DFT results

| Crystal | Symmetry | experiment | Theory | B0 [GPa] |
|---|---|---|---|---|
| tribarium tungstate | P-1 | - | r2SCAN | 84 |
| CaAgZnGa2 | I-4m2 | - | r2SCAN | 67 |
| CaMn(SO4)2 | C2/m | - | r²SCAN+U | 58 |
| Mg2Rh3Ge2 | R3m | - | r2SCAN | 139 |
| PdTeSe4 | C2/m | - | r²SCAN+rVV10 | 24 |
| crocoite (lead(II) chromate) | - | bulk modulus 57 GPa (powder, 295 K, X-ray diffraction in a diamond cell) | r2SCAN | 48 |
| Ca5Ag2Sb | I4/mcm | - | r2SCAN | 34 |
| Y4SnGeN2 | P-6m2 | - | r2SCAN | 104 |